DFT results

## BaPbF6 in R-3m, rhombohedral
r2SCAN results
unit cell dimension a: 7.609 Å
cell length c: 7.590 Å
calculated density: 6.003 g/cm3
⟨d_NN⟩: 2.163 Å
lab value: a = 7.45, c = 7.53 Å (diffraction)

## Cs2SeI4 in I4/mmm, -1.5% biaxial strain in the (001) plane
r2SCAN results
unit cell dimension a: 8.330 Å
cell length c: 10.47 Å
calculated density: 3.895 g/cm3
⟨d_NN⟩: 3.149 Å
shortest center-to-vertex distance in the Cs coordination polyhedron: 3.942 Å
largest Cs–ligand distance in the first coordination shell: 3.942 Å

## ordered ZnS0.5Te0.5 in R3m, rhombohedral
r2SCAN results
unit cell dimension a: 4.073 Å
cell length c: 39.97 Å
calculated density: 5.038 g/cm3
⟨d_NN⟩: 2.436 Å

## MgAl2S4 in R-3m, rhombohedral
rev-vdW-DF2 results
unit cell dimension a: 3.701 Å
cell length c: 36.65 Å
calculated density: 2.366 g/cm3
⟨d_NN⟩: 2.274 Å

## ordered Sc0.5In0.25Al0.25N in Pm, monoclinic, +1% uniaxial strain along [010]
r2SCAN results
unit cell dimension a: 5.198 Å
unit-cell edge length b: 3.466 Å
cell length c: 5.997 Å
calculated density: 4.423 g/cm3
⟨d_NN⟩: 2.002 Å
shortest center-to-vertex distance in the N coordination polyhedron: 1.883 Å

## Cs5AuO2Te in P4/mmm, tetragonal
HSE06 results
unit cell dimension a: 5.999 Å
cell length c: 9.830 Å
calculated density: 4.793 g/cm3
⟨d_NN⟩: 2.773 Å

## Pd3Cu2Ge in Cmmm, orthorhombic, -3% uniaxial strain along [010]
r2SCAN results
unit cell dimension a: 4.055 Å
unit-cell edge length b: 11.45 Å
cell length c: 3.518 Å
calculated density: 10.55 g/cm3
⟨d_NN⟩: 2.581 Å
shortest center-to-vertex distance in the Ge coordination polyhedron: 2.563 Å

## 2H-WSe2
r²SCAN+D3(BJ) results
unit cell dimension a: 3.299 Å
cell length c: 13.07 Å
calculated density: 9.211 g/cm3
⟨d_NN⟩: 2.530 Å
shortest center-to-vertex distance in the W coordination polyhedron: 2.530 Å
largest W–ligand distance in the first coordination shell: 2.530 Å
lab value: a = 3.29, c = 12.95 Å (hexagonal), density 9.32 g/cm³